formula & symmetry & case & method & remark & result & experiment \\
\hline
hexagonal Co6Ge4MgSi2 & P-6m2, no. 187 & - & r2SCAN & - & cell volume per atom 12 Å³/atom & - \\
CsCl & Pm-3m & - & LDA & - & cell length a 3.975 angstrom; crystallographic density Dx 4.451 g/cm^3; avg. NN distance rNN 3.443 angstrom; average nearest-neighbor distance around Cs (CN = 8) 3.443 angstrom & a = 4.11 Å (CsCl type), density 3.97 g/cm³ (288 to 298 K) \\
monoclinic Hf2Se6Zr & C2/m, no. 12 & atomically thin sheet, 3L & PBE+D3(BJ) & - & avg. NN distance rNN 2.671 angstrom; height difference Δz between the highest and lowest atoms 15.34 angstrom; average spacing between adjacent layers 6.076 angstrom & - \\
Li2CoAlO4 & C2/m & - & PBEsol & doubtful & relative permittivity εr (electronic contribution, averaged over directions) 5.130; long-wavelength refractive index n∞ averaged over polarisation directions 2.265 & - \\
monoclinic Cd4SSe3 & Cm, no. 8 & - & PBE & - & cell length a 16.03 angstrom; cell length b 4.339 angstrom; cell length c 7.515 angstrom; crystallographic density Dx 5.168 g/cm^3; avg. NN distance rNN 2.630 angstrom; average nearest-neighbor distance around S (CN = 4) 2.597 angstrom & - \\
rhombohedral PbSSnTe & R3m, no. 160 & As substituting for Te, 1/7 substitution & LDA & doubtful & substitution energy E_sub 0.5 eV & - \\
ferroelectric LiNbO3 & R3c, no. 161 & - & MACE-MPA-0+D3(BJ) (machine-learned potential) & - & cell volume per atom 11 Å³/atom & volume 10.62 Å³/atom (293 K, diffraction) \\
monoclinic InP2S7Tl & C2, no. 5 & As substituting for P, 1/6 substitution & LDA & doubtful: it includes the strain energy of another functional's geometry & substitution energy E_sub 1.2 eV & - \\
Ti3W3Al2C4 & P-3m1 & - & PET-OMat-S (machine-learned potential) & - & elastic tensor component C44 133.8 GPa; VRH Poisson's ratio 0.232 & - \\
cubic Be4PdZn & F-43m, no. 216 & Ni substituting for Zn, 1/4 substitution & vdW-DF-C09 & - & N(E) within ~0.4 eV of EF 0.180 states/eV per atom & - \\
tetragonal HfO4Ti & I4_1/a, no. 88 & - & PBE & - & formation energy from the elements -3.3 eV/atom & HfO4Ti (orthorhombic alpha-PbO2 type, disordered, Pbcn): formation enthalpy -2034 kJ/mol, or -3.513 eV/atom (powder, 298 K, oxide-melt solution calorimetry with tabulated oxide enthalpies) \\
rhombohedral GaInSSe & R3m, no. 160 & - & rev-vdW-DF2 & - & formation energy from the elements -0.6 eV/atom & - \\
(010) orthorhombic AuCdSn8 surface & C222, no. 21 & 11.8-Å-thick slab & PBEsol & - & surface formation energy 0.5 J m-2 & - \\
orthorhombic Co4Fe2MnNi5 & Pmmm, no. 47 & Cu substituting for Co (next to 4 Fe and 8 Ni), 25% Cu substitution & r2SCAN & - & N(E) within ~0.4 eV of EF 0.667 states/eV per atom; spin polarisation in the vicinity of the Fermi level -51.39 %; net spin magnetic moment per cell 17.8 μB; largest local spin magnetic moment μ_spin 3.263 μB & - \\
triclinic Al2As3Ga4P3 & P1, no. 1 & - & r2SCAN & doubtful & conduction-band effective mass 0.20 m_e & - \\
(11-20) hexagonal Sc2Si3Y2 surface & P-6m2, no. 187 & 4.7-Å-thick slab & r2SCAN & - & conduction band minimum below the vacuum level 3.3 eV & - \\
SiO2 & - & (001) film, about 7 Å thick, with S for the outermost O & HSE06@PBE & - & calculated energy band gap 4.1 eV & - \\
TiVO4 & Cmmm & (010) surface, 9.8 Å film & PBEsol & - & N(E) within ~0.2 eV of EF 0.347 states/eV per atom; spin polarisation in the vicinity of the Fermi level 99.14 %; largest local spin magnetic moment μ_spin 0.995 μB & - \\
tetragonal O4Pb3Sn & I4mm, no. 107 & atomically thin sheet, 2L & LDA & - & calculated minimum vertical band gap 1.477 eV & - \\
HfTe2 & P-3m1 & sheet, 1 layer & PBE+D3(BJ) & - & work function 4.7 eV & - \\
(100) monoclinic AgAl5 surface & C2/m, no. 12 & 7.0-Å-thick slab & r2SCAN & - & calculated energy band gap 0.0 eV & - \\
HfTa2MoW2C6 & Pm & - & PET-OMat-S (machine-learned potential) & - & largest normal-mode wavenumber at the simulation cell's Brillouin-zone center 678.7 1/cm & - \\
orthorhombic Mo2NbW & Cmm2, no. 35 & - & WC & - & calculated energy band gap 0.0 eV & - \\
Hf2Ru2AsP & P-6 & Ge substituting for As (next to 6 Hf and 3 Ru), 1 in 6 & PBE & doubtful: it includes the strain energy of another functional's geometry & substitution energy E_sub 0.3 eV & - \\
tetragonal MgO6Zn5 & P-4m2, no. 115 & - & PBE+D3(BJ) & - & cell volume per atom 15 Å³/atom & - \\
Au4Ag & P-1 & - & PBE & - & N(E) within ~0.4 eV of EF 0.270 states/eV per atom & - \\
hexagonal AuMg3 & P6_3/mmc, no. 194 & - & PBE & - & cell length a 4.704 angstrom; cell length c 8.537 angstrom & a = 4.63, c = 8.44 Å (DO_18) \\
BaCd2Sb2 & - & (10-11)-cut slab, thickness ≈ 7 Å, indices referred to the ordered cell, Ca substituted for the outermost Ba & PBEsol & - & avg. NN distance rNN 2.924 angstrom; height difference Δz between the highest and lowest atoms 4.298 angstrom; minimum distance d_min from a substitution site to any atom in the rest of the slab 3.218 angstrom & - \\
cinnabar HgTe & - & - & r2SCAN & - & cell length a 4.685 angstrom; cell length c 10.41 angstrom & - \\
CsCl-type MgRh & Pm-3m & (110) surface, 10.9 Å film & PW91 & - & N(E) within ~0.2 eV of EF 0.772 states/eV per atom & - \\
Cd2HgS3 & Cmc21 & - & r2SCAN & - & mixing energy relative to CdS and HgS in the P63mc structure 2.648 meV per atom & - \\
orthorhombic NbTe4W & Pmn2_1, no. 31 & atomically thin sheet, 4L & PBE+D3(BJ) & - & avg. NN distance rNN 2.755 angstrom; height difference Δz between the highest and lowest atoms 23.96 angstrom; average spacing between adjacent layers 6.594 angstrom & - \\